Simulation summary

NiSi (nickel monosilicide) [Pmmn] / PBEsol / polycrystalline shear wave velocity: 3.450 km s⁻¹ / Debye temperature (elastic): 512.6 K; vs experiment: NiSi (Pnma): Debye temperature 497 K (single crystal, calorimetric, T^3 term of the low-temperature specific heat)
CsMnSb [P4/nmm] / r2SCAN / polycrystalline shear wave velocity: 1.637 km s⁻¹ / Debye temperature (elastic): 165.7 K
Mg₅O₆Zn [Cmmm] / PBE / polycrystalline shear wave velocity: 5.175 km s⁻¹ / Debye temperature (elastic): 799.2 K
Al₃As₂P [P3m1] / LDA / polycrystalline shear wave velocity: 3.584 km s⁻¹ / Debye temperature (elastic): 426.6 K
KNbO₆SrZr [P4/nmm] / MACE-MPA-0 (machine-learned potential) / polycrystalline shear wave velocity: 4.060 km s⁻¹ / Debye temperature (elastic): 557.1 K
CrN₂Nb [Fd3̄m] / PET-OMat-S (machine-learned potential) / polycrystalline shear wave velocity: 3.893 km s⁻¹ / Debye temperature (elastic): 606.2 K
AlCHfNb [P3m1] / SevenNet-l3i5 (machine-learned potential) / polycrystalline shear wave velocity: 2.900 km s⁻¹ / Debye temperature (elastic): 384.6 K
NbP (niobium phosphide) [P6₃/mmc], NiAs-type before relaxation / PBEsol / polycrystalline shear wave velocity: 4.177 km s⁻¹ / Debye temperature (elastic): 554.1 K
InSr₂Te₅Y [Cmc2₁] / PBE / polycrystalline shear wave velocity: 1.713 km s⁻¹ / Debye temperature (elastic): 173.8 K
IrPtW₂ [Pmm2] / PBEsol / polycrystalline shear wave velocity: 3.056 km s⁻¹ / Debye temperature (elastic): 411.3 K
Zr2SeS [Imm2] / GFN1-xTB (tight binding) / polycrystalline shear wave velocity: 2.355 km s⁻¹ / Debye temperature (elastic): 282.9 K
O₆Sr₂TiZr [P4/mcc] / rigid-ion Morse (force field) / polycrystalline shear wave velocity: 4.278 km s⁻¹ / Debye temperature (elastic): 599.5 K
C₂TiV [Fd3̄m] / GFN1-xTB (tight binding) / polycrystalline shear wave velocity: 4.778 km s⁻¹ / Debye temperature (elastic): 759.5 K
Cu₇O₄Tl [C2/m] / PBEsol / polycrystalline shear wave velocity: 0.971 km s⁻¹ / Debye temperature (elastic): 136.5 K
InPtSn [P4/mmm] / PET-OMat-S (machine-learned potential) / polycrystalline shear wave velocity: 1.447 km s⁻¹ / Debye temperature (elastic): 171.3 K
Ba₂AlTaO₆ (barium aluminum tantalate) [Fm3̄m] / PBE / polycrystalline shear wave velocity: 3.687 km s⁻¹ / Debye temperature (elastic): 517.7 K
ordered Ge₀.₂Si₀.₈C [I4̄] / GFN1-xTB (tight binding) / polycrystalline shear wave velocity: 6.098 km s⁻¹ / Debye temperature (elastic): 891.5 K
Al (aluminum) / LDA / polycrystalline shear wave velocity: 3.614 km s⁻¹ / Debye temperature (elastic): 478.5 K; vs experiment: transverse speed of sound 3.111 km/s (298 K, quasi-isotropic), Debye temperature 428 K (fcc)
ordered Si₀.₅Ge₀.₅ [Imm2] / PBEsol / polycrystalline shear wave velocity: 3.802 km s⁻¹ / Debye temperature (elastic): 451.8 K
C40 tantalum disilicide [P6₂22] / r2SCAN / polycrystalline shear wave velocity: 4.151 km s⁻¹ / Debye temperature (elastic): 559.8 K; vs experiment: Debye temperature 552 K (from elastic constants by resonant ultrasound spectroscopy)
Ag₃Se₂TaTe₂ [Cmm2] / PBEsol / polycrystalline shear wave velocity: 1.364 km s⁻¹ / Debye temperature (elastic): 146.2 K
Ga2Al2AsSb3 [R3m] / LDA / polycrystalline shear wave velocity: 2.676 km s⁻¹ / Debye temperature (elastic): 296.5 K
ordered Ge₀.₁₂₅Si₀.₈₇₅ [Pmm2] / r2SCAN / polycrystalline shear wave velocity: 4.967 km s⁻¹ / Debye temperature (elastic): 597.7 K
AlAs (aluminum arsenide) [Pa3̄] / GFN1-xTB (tight binding) / polycrystalline shear wave velocity: 2.842 km s⁻¹ / Debye temperature (elastic): 350.8 K; vs experiment: AlAs (cubic, F-43m): Debye temperature 417 K (300 K)